First-principles data

When Rb2Cu2Mn2Te3S (C2) is calculated with PET-OMat-S (machine-learned potential) (remark: not the ground state), the heat of formation is -0.53 eV per atom.

When monoclinic Ta2CrFeRu2 (C2/m) is calculated with mBEEF (remark: doubtful: it includes the strain energy of another functional's geometry), the heat of formation is -0.11 eV per atom.

We ran vdW-DF2 on Nb4Mo2Si3Ge (Amm2) and found that its heat of formation is -0.24 eV per atom.

When Ba2CaPbSe4 (P2/m) is calculated with r²SCAN, the heat of formation is -1.91 eV per atom.

When monoclinic InAl2Ga3Se5S (Cm) is calculated with r2SCAN+D3(BJ), the heat of formation is -0.75 eV per atom.

When tetragonal CaCu4Al8 (I4/mmm) is calculated with MACE-MPA-0 (machine-learned potential), the heat of formation is -0.26 eV per atom.

When YZr5Zn6 (Immm) is calculated with PET-MAD-S 1.6 (machine-learned potential), the heat of formation is -0.31 eV per atom.

When orthorhombic Y4AlSe2 (Cmcm) is calculated with r2SCAN+SOC (remark: doubtful: it includes the strain energy of another functional's geometry), the heat of formation is -1.31 eV per atom.

We ran PET-MAD-S 1.6 (machine-learned potential) on tetragonal Ir4CuAl5 (P4/mmm) and found that its heat of formation is -0.88 eV per atom.

When Hf5SSe8Te (Cm) is calculated with rVV10, the heat of formation is -1.26 eV per atom.

When monoclinic Ca2Mg10AlGa3 (C2) is calculated with BEEF-vdW (remark: doubtful: it includes the strain energy of another functional's geometry), the heat of formation is -0.14 eV per atom.

We ran LDA on orthorhombic antimony selenide (remark: doubtful: it includes the strain energy of another functional's geometry) and found that its heat of formation is -0.25 eV per atom. Experimentally, Sb2Se3 (Pnma) has a formation enthalpy of -128 kJ/mol (at 298.15 K, by direct synthesis calorimetry).

When tetragonal WIr5Al4 (P4/mmm) is calculated with r²SCAN, the heat of formation is -0.87 eV per atom.

When a sheet of TiSTe (P2/m) (1 layer) is calculated with r2SCAN+D3(BJ), the heat of formation is -1.11 eV per atom.

We ran LDA on cubic PuRu (Pm-3m) (remark: doubtful) and found that its heat of formation is -0.20 eV per atom.

When Hf2Zr3TiIn2 (Fmmm) is calculated with r²SCAN, the heat of formation is -0.22 eV per atom.